Computed values

| Compound | Space group | Case | Theory | Remark | Result | experimental value |
|---|---|---|---|---|---|---|
| PbHfSr2O6 | #87 | - | r2SCAN+rVV10 | doubtful: it includes the strain energy of another functional's geometry | formation energy -2.91 eV/atom | - |
| zinc-blende GaP | F-43m | - | MACE-MPA-0 (machine-learned potential) | - | bulk modulus 80 GPa | bulk modulus 89 GPa (cubic) |
| Sn2Ni3PdSi2 | #6 | - | WC | - | density of states within about 0.2 eV of the Fermi level 0.456 states/eV per atom | - |
| zinc blende CdS | #216 | +3% (111) biaxial strain, out-of-plane dimension fixed | PBE | doubtful | mean electronic relative permittivity 6.611; long-wavelength refractive index (mean over directions) 2.571 | unstrained CdS (hawleyite, F-43m): refractive index 2.5 (at 589 nm); unstrained CdS (zincblende, F-43m): electronic permittivity 5.27 |
| Ge2SbAlTe5 | P3m1 | at 1 GPa | rev-vdW-DF2 | - | lattice constant a 4.158 Å; lattice constant c 16.70 Å; density 6.189 g/cm³; mean distance to the nearest neighbour 2.896 Å | - |
| SnO2 | #137 | - | PET-OMat-S+D3(BJ) (machine-learned potential) | - | volume 11.7 Å³/atom | SnO2 (P42/mnm): volume 11.92 Å³/atom (diffraction) |
| FeSi-type RuGe | - | P = 6 GPa | CHGNet 0.3.0 (machine-learned potential) | - | volume 13.9 Å³/atom | - |
| fluorite-type CoSi2 | - | (001) in-plane biaxial strain of -1.5% | PET-OMAD-S (machine-learned potential) | - | energy relative to the unstrained cell 4.810 meV/atom; mean in-plane stress, positive in tension -3.995 GPa | - |
| SiC | #51 | P = 2 GPa | PBE | - | density of states within about 0.2 eV of the Fermi level 0.190 states/eV per atom; mean Fermi velocity 8.254 10⁵ m/s | - |
| InSb | #194 | - | SCAN | doubtful: it includes the strain energy of another functional's geometry | formation energy 0.01 eV/atom | InSb (F-43m): formation enthalpy -7.44 kcal/mol (298 K) |
| B12PbSn | #123 | P = 12 GPa | PW91 | doubtful | electron effective mass 0.26 m_e | - |
| ZrHfGe2O8 | #21 | - | SevenNet-l3i5 (machine-learned potential) | - | shear modulus (Hill average) 52.68 GPa; Young's modulus (Hill average) 142.8 GPa; Poisson's ratio (Hill average) 0.355; longitudinal speed of sound in a polycrystal 6.327 km/s; transverse speed of sound in a polycrystal 2.998 km/s; elastic Debye temperature 429.1 K | - |
| CsCl-type YMg | - | relaxed from Pmma | PET-OMat-S (machine-learned potential) | - | bulk modulus 40 GPa | bulk modulus 42 GPa (Voigt average from measured stiffnesses) |
| ordered Ge0.5Si0.5O2 | #9 | (001) in-plane biaxial strain of +1.6% | rigid-ion Morse (force field) | doubtful | volume 17.9 Å³/atom | - |
| CuFeRe2 | #25 | uniaxially strained by -3.6% along [001] | vdW-DF-cx | - | magnetic moment 0.33 μB/atom | - |
| Al2CS | R3m | - | SevenNet-l3i5+D3(BJ) (machine-learned potential) | - | volume 15.2 Å³/atom | - |
| AlInCu2Te4 | #82 | - | optB88-vdW | - | electron effective mass 0.05 m_e | - |
| ordered In0.25Ga0.75Se | #156 | - | rev-vdW-DF2 | - | volume 26.0 Å³/atom | - |
| CsKMnH6 | F-43m | - | PBEsol | - | formation energy -0.10 eV/atom | - |
| GaCuOS | #156 | - | PBEsol | - | density 5.072 g/cm³; mean distance to the nearest neighbour 2.101 Å; lattice constant a 3.462 Å; lattice constant c 5.719 Å; mean distance from the Cu site to its 4 nearest neighbours 2.154 Å | - |
| CaNaSb | #129 | - | HSE06 | - | calculated smallest direct gap 1.992 eV | - |
| ordered MoS0.5Se1.5 | - | two-dimensional crystal, biaxial strain ε∥ = +1.5% | GFN1-xTB (tight binding) | - | hole mass (harmonic mean over directions) 1.594 m_e; energy relative to the unstrained cell 4.311 meV/atom; mean in-plane stress, positive in tension 1.392 N/m | - |
| Co2NBr | #115 | - | PBEsol | doubtful | density of states within about 0.2 eV of the Fermi level 0.851 states/eV per atom | - |
| SnPb2SiO8 | Cmm2 | - | PBEsol | - | density 8.043 g/cm³; mean distance to the nearest neighbour 1.933 Å; lattice constant a 6.657 Å; lattice constant b 6.680 Å; lattice constant c 6.399 Å; mean distance from the Pb site to its 6 nearest neighbours 2.164 Å | - |
| η-Ta2N3 | #62 | - | LAK | doubtful: it includes the strain energy of another functional's geometry | formation energy -1.16 eV/atom | - |
| Fe2BaGe2O8 | #165 | - | r2SCAN | - | magnetic moment 0.00 μB/atom | - |
| BiCuK2F6 | #123 | - | PBEsol | - | formation energy -2.15 eV/atom | - |
| Tl2Ni2Tb3P4 | #164 | - | PBE | - | volume 21.8 Å³/atom | - |
| As4Se4BrClI2 | - | two-dimensional crystal, uniaxial strain εxx = +2.25%, x ∥ shortest lattice vector | PBE | - | ionization potential 5.35 eV | - |
| ordered ZnS0.5Se0.5 | #156 | (0001) in-plane biaxial strain of +2% | PBE | - | strain normal to the (0001) plane -1.127 % | - |
| FeIrBi2O6 | #99 | - | PBE | - | density of states within about 0.2 eV of the Fermi level 0.445 states/eV per atom; spin polarisation near the Fermi level -41.44 %; largest spin moment on one atom 3.668 μB | - |
| CoW | #166 | - | r2SCAN | - | magnetic moment 0.73 μB/atom | - |